DFT results

HSE06 predicts that tetragonal In2GaP2As(100) surface in I-4m2 (6.1-Å-thick slab) has an ionization potential of 5.4 eV. optPBE-vdW predicts that a two-dimensional structure of orthorhombic SiTe in Cmc21 (2 monolayers) has an ionization potential of 4.7 eV. LDA predicts that the (100) surface of MgCdS2 in Pna21 (10.6 Å film) has an ionization potential of 6.4 eV. r2SCAN+D3(BJ)-ATM gives rhombohedral Ba4SiGe(11-20) surface in R-3m (11.1-Å-thick slab) an ionization potential of 2.3 eV. WC predicts that monoclinic LiMgCl2Br(010) surface in P21/m (7.5-Å-thick slab) has an ionization potential of 7.6 eV. r2SCAN gives orthorhombic TiSnS4(110) surface in Imma (7.5-Å-thick slab) an ionization potential of 6.4 eV. HSE06 predicts that monoclinic Be2Zn3SSe4(010) surface in Cm (5.7-Å-thick slab) has an ionization potential of 6.5 eV. MS1 predicts that perovskite SrIrO3(001) surface (11.0-Å-thick slab) has an ionization potential of 5.0 eV. LDA predicts that the (001) surface of ZnMoO4 in P2/c (4.9 Å film) has an ionization potential of 8.1 eV. HSE06 gives the (010) surface of Ag2GeTe3 in Cmc21 (7.6 Å film) an ionization potential of 5.6 eV. rev-vdW-DF2 gives a sheet of In2Sb4Te9 in Cm (1 layer) (remark: doubtful) an ionization potential of 5.3 eV. HSE06 gives the (100) surface of Pb4Se3Te in Imm2 (15.5 Å film) an ionization potential of 4.5 eV. PBEsol gives rhombohedral HgZnO2(11-20) surface in R-3m (4.8-Å-thick slab) an ionization potential of 5.6 eV. r2SCAN predicts that orthorhombic TiVO4(010) surface in Imm2 (9.4-Å-thick slab) has an ionization potential of 4.7 eV. r2SCAN gives the (11-20) surface of Al2BPAs2 in P3m1 (7.5 Å film) an ionization potential of 5.4 eV. PBEsol predicts that the (100) surface of ZrS2 in P21/m (9.6 Å film) has an ionization potential of 5.9 eV. Measurements on ZrS2 (P-3m1) find an ionisation energy of 6.9 eV (single crystal, (001) face, photoemission threshold). r2SCAN predicts that the (110) surface of BiNbO4 in Cmc21 (7.6 Å film) has an ionization potential of 7.0 eV. optPBE-vdW gives monoclinic SnTe5(100) surface in P2/m (5.5-Å-thick slab) an ionization potential of 5.7 eV. vdW-DF2 gives tetragonal Tl4InBr5(110) surface in I4/m (22.0-Å-thick slab) an ionization potential of 5.3 eV. LDA gives Sb substituting for Bi (site 1 of 2) in a sheet of SnGeBi4Te8 (12.5% Sb) an ionization potential of 5.0 eV. HSEsol predicts that trigonal NaLiBe2P2(11-20) surface in P-3m1 (9.1-Å-thick slab) has an ionization potential of 5.0 eV. LDA gives a sheet of ScSiSe3 in R-3 (2 layers) an ionization potential of 6.3 eV. r2SCAN+rVV10 gives rhombohedral Cd2Zn3STe4(11-20) surface in R3m (4.3-Å-thick slab) an ionization potential of 5.8 eV. TASK gives the (010) surface of γ-CsPbI3 in Pnma (9.5 Å film) an ionization potential of 6.1 eV. In the lab, CsPbI3 (orthorhombic perovskite, Pnma) shows an ionisation energy of 6.25 eV (film, UPS with fitted band onset). HSE06+D3 gives a two-dimensional structure of monoclinic GeAsSe in C2/m (5 monolayers) an ionization potential of 5.2 eV. PBEsol gives monoclinic La2NSeF(110) surface in C2/m (11.4-Å-thick slab) an ionization potential of 4.5 eV. HSE06 predicts that the (100) surface of ScBiO3 in Pnma (8.8 Å film) has an ionization potential of 6.1 eV. HSE06 gives a neutral Br monovacancy (V_Br) in a sheet of ZrSHBr (supercell of 48 atoms) (remark: doubtful) an ionization potential of 6.4 eV. mTASK gives tetragonal MgZrN2(110) surface in I41/amd (14.1-Å-thick slab) an ionization potential of 3.2 eV. PBEsol gives rhombohedral Zn4S3Te(11-20) surface in R3m (5.9-Å-thick slab) an ionization potential of 5.7 eV. r2SCAN predicts that monoclinic Pd3Zn2O8(110) surface in C2/m (10.0-Å-thick slab) has an ionization potential of 6.6 eV. PBEsol gives monoclinic BaScAuTe3(001) surface in P21/m (9.6-Å-thick slab) an ionization potential of 4.8 eV.